Simulation summary

Sr2YMn2AlO7 [Ima2] / hybrid DFT (HSE06) / max. abs. magnetic moment per Mn atom (within atomic spheres) 4.02 μ_B
quadruple perovskite BiMn7O12 [C2/m] / hybrid DFT (HSE06) / max. abs. magnetic moment per Mn atom (within atomic spheres) 3.45 μ_B
Sc2ZrN2 [R-3m] / hybrid DFT (HSE06) / max. abs. magnetic moment per Sc atom (within atomic spheres) 0.11 μ_B
Sr2BiHfO6 [P2_1/c] / hybrid DFT (HSE06) / max. abs. magnetic moment per Bi atom (within atomic spheres) 0.14 μ_B / max. abs. magnetic moment per O atom (within atomic spheres) 0.13 μ_B
VHBr4 [C2/c] / hybrid DFT (HSE06) / max. abs. magnetic moment per V atom (within atomic spheres) 1.84 μ_B
Cs2MnI2Br4 [I4/mmm] / hybrid DFT (HSE06) / max. abs. magnetic moment per Mn atom (within atomic spheres) 3.87 μ_B / max. abs. magnetic moment per I atom (within atomic spheres) 0.27 μ_B
In2V3Cl8 [C2/m] / hybrid DFT (HSE06) / max. abs. magnetic moment per V atom (within atomic spheres) 2.48 μ_B
NaHgCdF6 [Pc] / hybrid DFT (HSE06) / max. abs. magnetic moment per Hg atom (within atomic spheres) 0.34 μ_B / max. abs. magnetic moment per F atom (within atomic spheres) 0.17 μ_B
CuMg(SeO4)2 [P2_1/c] / hybrid DFT (HSE06) / max. abs. magnetic moment per Cu atom (within atomic spheres) 0.78 μ_B
Ba5Nb3O3F20 [P6_3/m] / hybrid DFT (HSE06) / max. abs. magnetic moment per F atom (within atomic spheres) 0.48 μ_B
Cs3Nb2Cl9 [P6_3/mmc] / hybrid DFT (HSE06) / max. abs. magnetic moment per Nb atom (within atomic spheres) 0.55 μ_B
AgMnF4 [I41md] / hybrid DFT (HSE06) / max. abs. magnetic moment per Mn atom (within atomic spheres) 3.30 μ_B
Co3B7O13Cl [R3c] / hybrid DFT (HSE06) / max. abs. magnetic moment per Co atom (within atomic spheres) 2.61 μ_B
GdBiCr2O8 [Imm2] / hybrid DFT (HSE06) / max. abs. magnetic moment per Gd atom (within atomic spheres) 6.89 μ_B / max. abs. magnetic moment per Cr atom (within atomic spheres) 0.79 μ_B
MgV3I8 [C2/m] / hybrid DFT (HSE06) / max. abs. magnetic moment per V atom (within atomic spheres) 2.70 μ_B
BaPtSbO6 [P312] / hybrid DFT (HSE06) / max. abs. magnetic moment per Pt atom (within atomic spheres) 0.34 μ_B / max. abs. magnetic moment per O atom (within atomic spheres) 0.20 μ_B
CaCuV2O7 [P2/c] / hybrid DFT (HSE06) / max. abs. magnetic moment per Cu atom (within atomic spheres) 0.75 μ_B
CsCoBr3 [C2/m] / hybrid DFT (HSE06) / max. abs. magnetic moment per Co atom (within atomic spheres) 2.58 μ_B
LaCrO3 [Imma] / hybrid DFT (HSE06) / max. abs. magnetic moment per Cr atom (within atomic spheres) 2.40 μ_B; vs experiment: LaCrO3 (Pnma): ordered moment 2.8 μB (powder, for Cr, neutron diffraction)
CuCoGaO4 [Imma] / hybrid DFT (HSE06) / max. abs. magnetic moment per Co atom (within atomic spheres) 2.50 μ_B / max. abs. magnetic moment per Cu atom (within atomic spheres) 1.06 μ_B / max. abs. magnetic moment per O atom (within atomic spheres) 0.23 μ_B
MnCmO4 [I4_1/amd] / hybrid DFT (HSE06) / magnitude of the largest Cm magnetic moment within an atomic sphere 6.45 μ_B / max. abs. magnetic moment per Mn atom (within atomic spheres) 1.60 μ_B
CaBiFe2O6 [I4mm] / hybrid DFT (HSE06) / max. abs. magnetic moment per Fe atom (within atomic spheres) 3.58 μ_B
Li4CoTiO6 [C2] / hybrid DFT (HSE06) / max. abs. magnetic moment per Co atom (within atomic spheres) 1.03 μ_B
Sr2TiTaO6 [P4/mmm] / hybrid DFT (HSE06) / max. abs. magnetic moment per Ti atom (within atomic spheres) 0.44 μ_B
AgTeO4 [Pca21] / hybrid DFT (HSE06) / max. abs. magnetic moment per Ag atom (within atomic spheres) 0.50 μ_B
Ag2MnTeO6 [R3] / hybrid DFT (HSE06) / max. abs. magnetic moment per Mn atom (within atomic spheres) 2.68 μ_B
SrPd3Rh4O12 [Im-3] / hybrid DFT (HSE06) / max. abs. magnetic moment per Rh atom (within atomic spheres) 0.30 μ_B / max. abs. magnetic moment per Pd atom (within atomic spheres) 0.29 μ_B / max. abs. magnetic moment per O atom (within atomic spheres) 0.13 μ_B
KSrFeCmO6 [F-43m] / hybrid DFT (HSE06) / magnitude of the largest Cm magnetic moment within an atomic sphere 5.13 μ_B / max. abs. magnetic moment per Fe atom (within atomic spheres) 3.70 μ_B / max. abs. magnetic moment per O atom (within atomic spheres) 0.12 μ_B
SmFeGe2O7 [P2_1/c] / hybrid DFT (HSE06) (remark: 4f moments left out) / max. abs. magnetic moment per Fe atom (within atomic spheres) 3.95 μ_B / max. abs. magnetic moment per O atom (within atomic spheres) 0.13 μ_B
RbTl2UBr6 [R3] / hybrid DFT (HSE06) / max. abs. magnetic moment per U atom (within atomic spheres) 2.79 μ_B
AgNi5Se8 [F-43m] / hybrid DFT (HSE06) / max. abs. magnetic moment per Ni atom (within atomic spheres) 1.23 μ_B / max. abs. magnetic moment per Se atom (within atomic spheres) 0.15 μ_B
CoCr(BO3)2 [R-3] / hybrid DFT (HSE06) / max. abs. magnetic moment per Cr atom (within atomic spheres) 2.49 μ_B